Simulation summary

Calculations on trigonal N2 Sc3 in P-3m1 (+1.5% biaxial strain in the (0001) plane, other dimensions held) with PET-OMat-S (machine-learned potential) (remark: without LO-TO splitting) yield an ω_max(Γ) of 510 1/cm.
With r2SCAN, we obtain for hexagonal Al1 Ti1 Zn1 in P-6m2 (on the lattice of TiZnGa) (remark: without LO-TO splitting) an ω_max(Γ) of 380 1/cm.
With rVV10, we obtain for HfMoS3Te in P3m1 (at 4 GPa) (remark: without LO-TO splitting) an ω_max(Γ) of 422 1/cm.
Calculations on ZrIrP in F-43m with PBEsol (remark: without LO-TO splitting) yield an ω_max(Γ) of 254 1/cm.
Calculations on B1 barium telluride (+3% biaxial strain in the (110) plane, other dimensions held) with rev-vdW-DF2 (remark: without LO-TO splitting) yield an ω_max(Γ) of 88 1/cm.
With PBEsol, we obtain for orthorhombic CoB (cobalt monoboride) in Pnma (-1.6% biaxial strain in the (001) plane) (remark: without LO-TO splitting) an ω_max(Γ) of 761 1/cm.
With PBEsol, we obtain for D022 VPt3 (+2% biaxial strain in the (100) plane) (remark: without LO-TO splitting) an ω_max(Γ) of 180 1/cm.
With rev-vdW-DF2, we obtain for 2H-SnS2 in P-3m1 (+2.4% uniaxial strain along [11-20]) (remark: without LO-TO splitting) an ω_max(Γ) of 323 1/cm. In the lab, unstrained SnS2 (P-3m1) shows a highest zone-centre phonon of 339 cm⁻¹ (single crystal, room-temperature far-infrared reflectivity).
Calculations on monoclinic S1 Se1 Sn1 Zn1 in Cm with PBEsol (remark: without LO-TO splitting) yield an ω_max(Γ) of 338 1/cm.
With r2SCAN, we obtain for rhombohedral As2 Ga4 In1 P3 in R3m (remark: without LO-TO splitting) an ω_max(Γ) of 380 1/cm.
Calculations on monoclinic Be1 Hg1 S2 Se2 Zn2 in P2 with PET-MAD-S 1.6 (machine-learned potential) (remark: without LO-TO splitting) yield an ω_max(Γ) of 482 1/cm.
Calculations on tetragonal Cd2 O1 Te1 in I-42d (+1.5% biaxial strain in the (001) plane) with PET-OMat-S (machine-learned potential) (remark: without LO-TO splitting) yield an ω_max(Γ) of 371 1/cm.
With r2SCAN, we obtain for rhombohedral B2 Ca1 In2 O7 in R32 (at 2 GPa) (remark: without LO-TO splitting) an ω_max(Γ) of 1276 1/cm.
With r2SCAN, we obtain for tetragonal Au1 K1 Se2 in P4/mbm (remark: without LO-TO splitting) an ω_max(Γ) of 226 1/cm. In experiments on Au1 K1 Se2 (P4/mbm), the highest zone-centre phonon is 231 cm⁻¹ (far-infrared absorption).
With EAM (force field), we obtain for cubic Cu2 Pt1 in Fm-3m (remark: without LO-TO splitting) an ω_max(Γ) of 199 1/cm.
With PET-OMat-S (machine-learned potential), we obtain for Ag2In2Se3S in Pm (+2% uniaxial strain along [010], other dimensions held) (remark: without LO-TO splitting) an ω_max(Γ) of 311 1/cm.
Calculations on hexagonal Al1 B4 Mo1 in P6/mmm (-2.4% uniaxial strain along [1-100], other dimensions held) with HSE06 (remark: without LO-TO splitting) yield an ω_max(Γ) of 974 1/cm.
With PET-OMAD-S (machine-learned potential), we obtain for orthorhombic Al1 La2 Si1 in Amm2 (remark: without LO-TO splitting) an ω_max(Γ) of 326 1/cm.
With HSE06+D3, we obtain for tetragonal Ag1 H4 Mo1 N1 O4 in I-4 (remark: without LO-TO splitting) an ω_max(Γ) of 3331 1/cm.
Calculations on monoclinic Br1 I1 Pb1 in P21/m (-1% biaxial strain in the (100) plane) with rVV10 (remark: without LO-TO splitting) yield an ω_max(Γ) of 120 1/cm.
With PET-MAD-S 1.6 (machine-learned potential), we obtain for orthorhombic Mg1 Pb2 S1 Se2 in Cmc21 (remark: without LO-TO splitting) an ω_max(Γ) of 285 1/cm.
With r2SCAN, we obtain for TaNi2Al in Fm-3m (+0.5% biaxial strain in the (001) plane) (remark: without LO-TO splitting) an ω_max(Γ) of 311 1/cm.
Calculations on orthorhombic Al1 Cl2 O2 Sc1 in Pmm2 with rVV10 (remark: without LO-TO splitting) yield an ω_max(Γ) of 668 1/cm.
With PBEsol, we obtain for Ba2ZnGe in Amm2 (remark: without LO-TO splitting) an ω_max(Γ) of 161 1/cm.